DFT results

SevenNet-l3i5 (machine-learned potential) run on HfTi2AlN (Cmcm), (110)-oriented surface, slab thickness = 6.0 Å finished: surface energy = 1.5 J/m2
DFT (PBEsol) run on Fe2PtPdNi8 (P4/mmm), neutral Ni-on-Pt antisite defect, vs. pure elements, 48 atoms/cell finished: formation energy = 0.0 eV
DFT (PBEsol) run on Nb6MoRu (Pm-3), Ti-for-Nb substitution, on 1 of 24 sublattice sites finished: density of states within about 0.4 eV of the Fermi level = 1.005 states/eV per atom
DFT (PBEsol) run on CaMn2Bi2 (P21/m) (remark: not the ground state) finished: bulk modulus = 44 GPa; vs expt.: CaMn2Bi2 (trigonal La2O3-type, P-3m1): bulk modulus 38.6 GPa (single crystal, 296 K, single-crystal XRD compression curve)